DFT results

## orthorhombic aluminum gallium nitride AlGaN2(100) [#29], 13.7 Å thick film
PBEsol results
calculated band gap: 2.1 eV

## hexagonal indium aluminum oxide InAlO3(10-10) [#194], 8.5 Å thick film
PBEsol results
calculated band gap: 1.4 eV

## MgZnAl4O8 [F-43m]
PBEsol results
calculated band gap: 4.4 eV

## hexagonal IrPtAu2 intermetallic [#187]
PBE results
calculated band gap: 0.0 eV

## hexagonal rhenium nitride Re2N(10-10) [#194], 5.0 Å thick film
revPBE results
calculated band gap: 0.0 eV

## monoclinic tantalum niobium selenide TaNbSe3(010) [#11], 3.4 Å thick film
PBE results
calculated band gap: 0.0 eV

## rhombohedral lithium cadmium tin germanide Li2CdSnGe2(11-20) [#160], 8.9 Å thick film
PBEsol results
calculated band gap: 0.0 eV

## RuNiAl2 intermetallic, slab cut parallel to the (110) plane, ≈10-Å-thick layer
PBEsol results
calculated band gap: 0.0 eV

## ilmenite-type lithium metaarsenate
HSE06@PBE results
calculated band gap: 5.6 eV

## AuGa2 [Fm-3m], (111) surface, 7.2 Å film
PBE results
calculated band gap: 0.0 eV
lab value: bulk AuGa2 (CaF2 type, Fm-3m): band gap 0 eV (a metal, no gap)

## cubic aluminium nitride(110) [#216], 15.5 Å thick film
revPBE+D3(BJ) results
calculated band gap: 2.9 eV
lab value: bulk AlN (zinc blende, F-43m): band gap 5.34 eV (indirect)

## tetragonal HfCaO2Te(100) [#107], 7.6 Å thick film
r2SCAN results
calculated band gap: 1.4 eV

## Ru2Al3 intermetallic, slab cut parallel to the (001) plane, ~7 Å thick, outermost Al replaced by Cu
PBEsol results
calculated band gap: 0.0 eV

## InAlPSb [R3m], (11-20) surface, 6.3 Å film
PBEsol results
remark: doubtful: the gap is so narrow that the bands may be crossed or inverted
calculated band gap: 0.1 eV

## Hf2PtCu intermetallic, slab cut parallel to the (110) plane, ~9 Å thick, outermost Cu replaced by Au
r2SCAN results
calculated band gap: 0.0 eV

## monoclinic gallium aluminum oxide Ga3AlO6 [#8]
HSE06@PBE results
calculated band gap: 4.5 eV
lab value: Al0.5Ga1.5O3 (alloy, monoclinic beta, C2/m): band gap 5.15 eV (film, XPS energy loss onset)

## Bi3Sb3Se3Te5S, two-dimensional (2D) nanosheet
HSE06 results
calculated band gap: 1.2 eV

## r-BN [R3m], sheet, 2 layers
PBE0@PBE results
calculated band gap: 6.4 eV
lab value: BN (R3m): optical gap 6.15 eV (film, 1 layer, 4 K, deep-UV reflectance contrast)

## PtPdGeSi [Pmn21], (100) surface, 5.3 Å film
PBE results
calculated band gap: 0.0 eV

## cubic lithium platinum antimonide Li2PtSb [#216]
AM05 results
calculated band gap: 0.0 eV

## rhombohedral aluminum indium gallium oxide Al2InGaO6 [#146]
mBJ results
calculated band gap: 5.3 eV

## hexagonal Mg5In intermetallic [#189], (10-10) face, 19.2 Å thick film
PBE results
calculated band gap: 0.0 eV

## tetragonal strontium hydride bromide [#129]
PBE+D3 results
calculated band gap: 4.1 eV

## TiGeO4 [Cmmm], (010) surface, 6.5 Å film
r2SCAN results
calculated band gap: 2.2 eV